Computed values

ZnP2 (R3m), (11-20) in-plane biaxial strain of +0.5% | HSE06 | theoretical band gap 0.00 eV; vs experimental value: unstrained ZnP2 (P41212): band gap 2.21 eV (optical spectra)
SC16 GaAs, (001) in-plane biaxial strain of +0.8% | HSE06 | theoretical band gap 0.00 eV; vs experimental value: unstrained GaAs (zincblende, F-43m): band gap 1.42 eV (298 K)